Calculated properties

Crystal	Space group	System	Theory	Remark	Calculated energy band gap [eV]	expt.
KLiIBr	Cm	-	GGA-PBE	-	3.74	-
α-quartz silica	-	(0001) surface plane, 16.4 Å thick layer	SCAN	-	4.43	bulk SiO2 (quartz, P3121): band gap 9.0 eV (approximate)
CO2	P3221	(0001) surface, 4.6 Å film	HSE06@PBE	-	7.67	-
chromium antimonide (CrSb)	-	(10-10) film, thickness ~10 Å, P replacing the outermost Sb atoms	GGA-PBEsol	-	0.00	-
cristobalite-like germanium diselenide	I4̄2d, tetragonal	(110) surface plane, 12.2 Å thick layer	LDA	-	1.38	bulk GeSe2 (P21/c): band gap 2.74 eV (at an unstated temperature)
sodium yttrium chloride (Na₃YCl₆)	R3̄, rhombohedral	(112̄0) surface plane, 7.0 Å thick layer	HSE06@PBE	-	6.12	-
germanium disulfide (GeS₂)	P4₂/nmc, tetragonal	sheet, 3L	PBE+D3(BJ)	-	1.23	bulk GeS2 (amorphous, glass): optical gap 3.2 eV (approximate)
nickel iridium silicide (NiIrSi₂)	Pmn2₁, orthorhombic	(100) surface plane, 5.2 Å thick layer	r²SCAN	-	0.00	-
Mg6As3P	R-3m	-	GGA-PBE	-	0.67	-
Si₂CGe	Pmn2₁, orthorhombic	(110) surface plane, 9.2 Å thick layer	GGA-PBE	-	0.00	-
Pt₂Sn₃ intermetallic	P6₃/mmc, hexagonal	(0001) surface plane, 13.0 Å thick layer	LDA	-	0.00	-
orthorhombic cesium lead bromide	-	-	HSE06@PBE	-	3.69	-
hafnium tetrachloride (HfCl₄)	P2/c, monoclinic	-	PBE0	-	5.98	-
ordered Mg₀.₇₅Cd₀.₂₅	-	(111) film, ~13 Å thick	GGA-PBE	-	0.00	-
IrPd intermetallic	P4/mmm, tetragonal	(110) surface plane, 7.8 Å thick layer	GGA-PBEsol	-	0.00	-
Bi₂Sb₂SeTe₅	Cm, monoclinic	-	HSE06@PBE	-	0.33	-
Na2Te	-	(110) film, about 8 Å thick	HSE06@PBE	-	2.57	-
calcium copper phosphide (CaCuP)	P6₃/mmc, hexagonal	-	SCAN	doubtful: so small a gap may close between the k-points	0.06	CaCuP (hexagonal, planar Cu-P sheets, P63/mmc): band gap 0.9 eV (film, optical transmission and reflection)
alpha-sodium disulfide	P6̄2m, hexagonal	(101̄0) surface plane, 4.4 Å thick layer	PBE0@PBE	-	3.02	-
NbOI2	C2	sheet, 3 layers	HSE06@PBE	-	1.67	NbOI2 (C2): optical gap 1.74 eV (nanostructure, 100 nm, optical absorption)
PdNiGeSi	Pmn21	(010) surface, 16.6 Å film	GGA-PBE	-	0.00	-
MgC2	I4/mmm	-	GGA-PBEsol	-	1.31	-
AuGaPAs	R3m, rhombohedral	(112̄0) surface plane, 7.8 Å thick layer	GGA-PBE	doubtful: the gap is so narrow that the bands may be crossed or inverted	0.05	-
w-boron nitride	-	(101̄0) surface plane, 11.1 Å thick layer	GGA-PBE	-	3.82	bulk BN (hexagonal, P63/mmc): band gap 6.4 eV (approximate)